Calculated properties

Task: estimate the MACE-MPA-0+D3(BJ) (machine-learned potential) result for cubic CaSO4 in No. 216 (under uniaxial strain of +1% in the [001] direction).
Answer: E_strained − E_unstrained 0.058 meV atom⁻¹ and longitudinal stress in uniaxial tension (+) or compression (−) 0.075 GPa

Task: estimate the SevenNet-0 (machine-learned potential) result for monoclinic HfZrTa2O8 in No. 6.
Answer: bulk modulus B0 117 GPa

Task: estimate the DFT (PBEsol) result for tetragonal Ag2MnF4 in No. 139 (fixed K2MnF4 cell) (remark: doubtful).
Answer: near-Fermi-level density of states (DOS, window half-width ≈ 0.4 eV) 0.232 states/eV per atom

Task: estimate the DFT (PBE) result for α-cristobalite SiO2 in P43212.
Answer: atomic volume 15.2 Å³/atom
Experiment gives SiO2 (P43212) a volume of 14.27 Å³/atom (296 K, diffraction).

Task: estimate the rev-vdW-DF2 result for trigonal Nb2PtS2Se4 in No. 156.
Answer: mass per unit volume 6.721 g/cm³, average nearest-neighbor distance 2.529 angstrom, cell length a 3.514 angstrom, c lattice constant 17.58 angstrom and mean Nb-site bond distance (CN = 6) 2.591 angstrom

Q: What does PET-OMat-S (machine-learned potential) give for orthorhombic Hf3Co4Ni2Si6 in No. 69?
A: The formation energy is -0.75 eV per atom.

Q: What does PET-MAD-S 1.6 (machine-learned potential) give for trigonal Sn2Pb5Si in No. 156?
A: The bulk modulus B0 is 36 GPa.

Q: What does DFT (PBEsol) give for Pb2HfRuO6 in Fm-3m?
A: The formation energy is -1.85 eV per atom.

Q: What does GFN1-xTB (tight binding) give for monoclinic In4GaAlN6 in No. 8 (under uniaxial strain of -1.2% in the [100] direction)?
A: The E_strained − E_unstrained is 0.681 meV atom⁻¹ and the longitudinal stress in uniaxial tension (+) or compression (−) is -1.172 GPa.

Task: estimate the DFT (PBEsol) result for Pb2SeSO6 in Pm.
Answer: atomic volume 15.0 Å³/atom

Task: estimate the DFT-LDA result for cubic WO3 in No. 221 (under uniaxial strain of -0.8% in the [001] direction).
Answer: atomic volume 13.5 Å³/atom
Measurements on unstrained WO3 (P21/c) find a volume of 13.22 Å³/atom (diffraction).

Q: What does DFT (PBE) give for MgSiAs2 in Pna21?
A: The formation energy is -0.31 eV per atom.

Q: What does PET-OMat-S (machine-learned potential) give for orthorhombic LiMnPO4 in No. 62 ((001) in-plane biaxial strain of -2.4%)?
A: The atomic volume is 10.8 Å³/atom.
In experiments on unstrained LiMnPO4 (Pnma), the volume is 10.81 Å³/atom (diffraction).

Q: What does DFT (PBE) give for a sheet of InGaSe3 (-2% uniaxial strain in its plane, at right angles to a shortest lattice vector) (remark: doubtful)?
A: The valence band maximum below the vacuum level is 6.12 eV.

Task: estimate the DFT (PBE) result for trigonal Ga3PAsSb in No. 156.
Answer: lowest optical-branch frequency at the BZ center (negative for an imaginary mode) 43.01 cm⁻¹

Task: estimate the SCAN result for In2GaAs3 in I-4m2.
Answer: atomic volume 26.3 Å³/atom

Task: estimate the SevenNet-l3i5 (machine-learned potential) result for orthorhombic Ru2NiAl3 in No. 65 ((001) in-plane biaxial strain of +1.5%).
Answer: E_strained − E_unstrained 5.035 meV atom⁻¹ and direction-averaged in-plane stress σip (positive for tension) 4.002 GPa

Q: What does PBE+D3(BJ) give for Sn2HfS6 in P-3m1 (remark: without LO-TO splitting)?
A: The highest Γ-point phonon frequency is 358 cm⁻¹.

Task: estimate the PBE+D3(BJ) result for monoclinic Zn2As2O7 in No. 12 ((010) in-plane biaxial strain of -2.4%).
Answer: conduction-band effective mass 0.27 m₀

Task: estimate the DFT (PBEsol) result for InGaAsSb in Pmm2 (on the lattice of InAlAsSb).
Answer: average nearest-neighbor distance 2.586 angstrom and mean Ga-site bond distance (CN = 4) 2.583 angstrom

Q: What does DFT-LDA give for orthorhombic BaSrHfSnO6 in No. 47 (under uniaxial strain of -0.8% in the [010] direction)?
A: The hole effective mass (harmonic mean over directions) is 1.143 m₀.

Q: What does MACE-MPA-0 (machine-learned potential) give for RuCo in C2/m?
A: The formation energy is 0.14 eV per atom.

Q: What does DFT (PBEsol) give for LiInPtSn in F-43m?
A: The near-Fermi-level density of states (DOS, window half-width ≈ 0.2 eV) is 0.269 states/eV per atom, the Fermi velocity averaged over the Fermi surface is 8.424 10⁵ m/s, the modulus of rigidity (Hill average) is 22.12 GPa, the modulus of elasticity (Hill average) is 61.67 GPa, the elastic stiffness c11 is 110.8 GPa and the elastic stiffness c12 is 89.70 GPa.

Task: estimate the MACE-MPA-0 (machine-learned potential) result for tetragonal SnSi4C5 in No. 119.
Answer: modulus of rigidity (Hill average) 122.8 GPa, modulus of elasticity (Hill average) 304.5 GPa, elastic stiffness c11 404.9 GPa, elastic stiffness c12 29.43 GPa, elastic stiffness c13 145.4 GPa and elastic stiffness c33 307.0 GPa